| Formula | Symmetry | System | experimental value | Method | Remark | Result |
|---|---|---|---|---|---|---|
| ScAgSe2 | P212121, #19 | (010) facet, film thickness 9.8 Å | - | HISS | - | computed smallest direct gap 2.757 eV |
| BTO | C2/c, #15 | - | BaTiO3 (R3m): volume = 12.83 Å³/atom (diffraction) | DFT-r2SCAN | - | volume 17.8 Å³ per atom |
| BaPbCl4 | P4/mmm, #123 | (101) facet, film thickness 12.2 Å | - | DFT-HSE06 | - | computed band gap 4.31 eV |
| Li2S | Pnma | neutral Li vacancy (3-fold site), 48-atom cell, Li-rich | - | DFT-HSE06 | doubtful: it includes the strain energy of another functional's geometry | formation energy 3.67 eV |
| CdInGaSe2Te2 | C2 | - | - | DFT-PBEsol | - | hole mass (harmonic mean over directions) 0.195 m_e |
| MnIr4 | I4/m, #87 | - | - | DFT-r2SCAN | not the ground state | density of states within about 0.4 eV of the Fermi level 0.799 states/eV per atom; spin polarisation near the Fermi level 28.23 %; shear modulus (Hill average) 182.6 GPa; Young's modulus (Hill average) 454.6 GPa; elastic constant C11 504.3 GPa; elastic constant C12 187.6 GPa |
| ordered Hf0.75Zr0.25S1.75Se0.25 | P3m1, #156 | - | - | HSE06+D3(BJ) | - | computed widest gap near the Fermi level 1.083 eV; computed gap between filled and empty levels 1.083 eV |
| Ca2MgAu3Al4 | P-4m2 | neutral H interstitial, 30-atom cell | - | DFT-r2SCAN | - | largest shift of a host atom 0.077 Å |